According to r2SCAN, Zn<sub>3</sub>As<sub>2</sub>O<sub>8</sub> (P-1) has a conduction-band effective mass of 0.33 m_0. At the PET-OMAD-S (machine-learned potential) level, Al<sub>2</sub>In<sub>3</sub>Ga<sub>3</sub>N<sub>8</sub> (P3m1) shows a lattice thermal conductivity (κ<sub>xx</sub> + κ<sub>yy</sub> + κ<sub>zz</sub>)/3 at room temperature of 50.64 W m-1 K-1, a phonon thermal conductivity perpendicular to the c-axis at room temperature of 65.45 W m-1 K-1, a lattice thermal conductivity parallel to c (300 K) of 21.03 W m-1 K-1 and a mean κ<sub>lat</sub> of the monoisotopic crystal at room temperature of 53.03 W m-1 K-1. According to r2SCAN, Pb2Ge3C (Cm) (on the lattice of Sn2Ge3C) (remark: without LO-TO splitting) has a highest optical phonon frequency at Γ of 658 cm-1. According to MACE-MPA-0+D3(BJ) (machine-learned potential), Rb<sub>4</sub>Sr<sub>4</sub>AsPBi<sub>2</sub> (I4mm) has a G<sub>H</sub> of 5.89 GPa, an E<sub>Hill</sub> of 16.11 GPa, a C<sub>11</sub> of 38.57 GPa, a C<sub>12</sub> of 7.46 GPa, a C<sub>13</sub> of 15.23 GPa and a C<sub>33</sub> of 30.42 GPa. According to PBEsol, CaMnF<sub>6</sub> (R-3) (-3% [0001] uniaxial strain) has a magnetic moment per atom of 0.38 μB/atom. At the PBEsol level, Nb<sub>2</sub>GaC MAX phase shows an intrinsic resistivity at 300 K of 20.8 uOhm cm. According to evGW0@r2SCAN, Rb<sub>2</sub>HgSe (Fm-3m) (in the Cs<sub>2</sub>HgSe lattice) has a calculated min. direct gap of 2.964 eV. At the MN12-SX level, KBe<sub>2</sub>BO<sub>3</sub>F<sub>2</sub> (R32) shows a calculated electronic band gap of 7.68 eV. Experiment gives KBe2BO3F2 (R32) an optical gap of 8.45 eV (UV absorption edge). At the r2SCAN level, NiAs-type ScTe (P63/mmc) (-2% biaxial strain in the (11-20) plane) (remark: without LO-TO splitting) shows a highest optical phonon frequency at Γ of 226 cm-1. At the PBEsol level, Mg<sub>4</sub>ZnCdS<sub>6</sub> (C2/m) shows a cell volume per atom of 17.6 Å3/atom. At the PBEsol+D3(BJ)+SOC level, MgGa (P-6m2) shows a calculated electronic band gap of 0.00 eV. At the PBEsol level, CaHgF<sub>4</sub> (P4/mmm) shows a Debye temperature Θ<sub>D</sub> from the average sound velocity of 290.4 K. At the LAK level, Cd<sub>2</sub>SeTe (R-3m) (remark: doubtful: it includes the strain energy of another functional's geometry) shows a heat of formation of -0.47 eV per atom. At the SCAN level, Nb<sub>6</sub>As<sub>5</sub>P (P-62m) shows a heat of formation of -0.79 eV per atom. At the r2SCAN level, SrLaAu2P2 (P-3m1) (-3.6% uniaxial strain along [11-20], other dimensions held) shows an average DOS within approximately ±0.2 eV of the Fermi level of 0.333 states/eV per atom, an E(ε) − E(0) of 16.79 meV atom⁻¹ and a uniaxial stress (tension positive) of -6.768 GPa. According to optB88-vdW, beta-MnB has a magnetic moment per atom of 0.92 μB/atom. Measurements on it find a saturation moment per atom of 0.96 μB (extrapolated to 0 K).